Simulation summary

Task: estimate the DSH result for hexagonal MgMoN₂ (space group P6₃/mmc) (ε_biax = -4.5% in the (101̄0) plane).
Answer: calculated bandgap energy 1.20 eV

Task: estimate the PET-OMat-S (machine-learned potential) result for trigonal Mg₃RhCu₂ (space group P3̄m1).
Answer: GH 29.13 GPa, modulus of elasticity (Hill average) 78.37 GPa, elastic stiffness coefficient c11 152.7 GPa, elastic stiffness coefficient c12 62.27 GPa, elastic stiffness coefficient c13 43.15 GPa and elastic stiffness coefficient c33 157.2 GPa

Task: estimate the PBEsol result for rhombohedral B₇N₂P₄As (space group R3m) (remark: without LO-TO splitting).
Answer: top zone-centre optical mode 995 cm⁻¹

Q: What does MACE-MPA-0 (machine-learned potential) give for tetragonal YPdMgGe₂ (space group I4̄m2)?
A: The atomic volume is 19.1 Å³ per atom.

When InSe (R3m) is measured, the formation enthalpy is -118 kJ/mol (powder, 298 K, standard enthalpy from Barin's thermochemical tables).
Task: estimate the r2SCAN+D3(BJ) result for 3R-InSe.
Answer: formation energy from the elements -0.67 eV per atom

Task: estimate the HSE03 result for cubic PtGe₂ (space group Fm3̄m).
Answer: electronic density of states near the Fermi level (within about 0.2 eV) 0.355 states/eV per atom and average band velocity magnitude at EF 8.554 10⁵ m/s

Q: What does r2SCAN give for trigonal Sr₃STe₂ (space group P3̄m1)?
A: The calculated bandgap energy is 2.07 eV.

Task: estimate the HSE06 result for fluorite-type CoSi₂ (space group Fm3̄m) (+2.25% [110]/[001] shear strain).
Answer: electronic density of states near the Fermi level (within about 0.2 eV) 0.259 states/eV per atom, average band velocity magnitude at EF 9.685 10⁵ m/s, E_strained − E_unstrained 1.999 meV per atom and shear stress σs 2.358 GPa